DFT results

We ran r²SCAN+rVV10 on an ordered Ge0.25Si0.75(11-20) slab (R3m) (H-terminated 11.6 Å slab) and found that its conduction band minimum below the vacuum level is 3.58 eV.
We ran r2SCAN on a trirutile MgSb2O6(100) slab (film thickness 9.5 Å) and found that its theoretical bandgap is 2.30 eV. Experimentally, bulk MgSb2O6 (P42/mnm) has an optical gap of 4.3 eV (powder, optical).
We ran rev-vdW-DF2 on an atomically thin sheet of 1T-PtSe2 (P-3m1) (3-layer stack) and found that its conduction band minimum below the vacuum level is 4.88 eV.
We ran PBE+D3(BJ) on Mo3SSe3Te2 (Cm) and found that its average spacing between adjacent layers is 6.573 Å.
When a Ga2InAsSb2(11-20) slab (P3m1) (film thickness 8.6 Å) is calculated with PBEsol, the average nearest-neighbour interatomic distance is 2.575 Å, the z_max − z_min of the slab's atomic positions is 7.091 Å and the minimum nearest-neighbour distance is 2.436 Å.
When Ru2O3 (C2/c) is calculated with MACE-MPA-0 (machine-learned potential), the Hill-averaged shear modulus G_H is 58.25 GPa and the Hill-averaged Young's modulus is 162.2 GPa.
We ran r²SCAN+rVV10 on a substitutional Te impurity at the Cl site (Te_Cl) (9-fold site) in SrBaF2ClI (Pm) (Te doping level: 12.5%) and found that its net spin magnetic moment per cell is 1 Bohr magnetons and its largest on-site spin moment is 0.555 Bohr magnetons.
We ran HSE06 on a zinc-blende ZnSe(110) slab (film thickness 10.0 Å) and found that its theoretical direct gap E_g,dir is 2.943 eV. In experiments on bulk ZnSe (F-43m), the band gap is 2.8 eV (0 K).
When the (111) surface of L12 Fe3Pt (Pm-3m) (4.2 Å film) is calculated with revPBE, the net magnetic moment μ is 2.29 μB per atom.
When ordered Sn0.5Ge0.5Se2 (P2/m) is calculated with PBE+D3(BJ) (remark: doubtful), the electronic DOS in a window of about ±0.2 eV centered on the Fermi energy is 0.134 states/eV per atom.
When a neutral Zn monovacancy (V_Zn) (site 1 of 3) in ordered Mg0.5Zn0.5O (P3m1) (48-atom cell, μ_i = μ_i(pure element)) is calculated with SevenNet-l3i5 (machine-learned potential), the formation enthalpy is 4.02 eV.
We ran PBEsol on a c-Si(110) slab (H-terminated 11.5 Å slab) and found that its theoretical direct gap E_g,dir is 0.849 eV. Experiment gives bulk Si (Fd-3m) a smallest direct gap of 3.48 eV.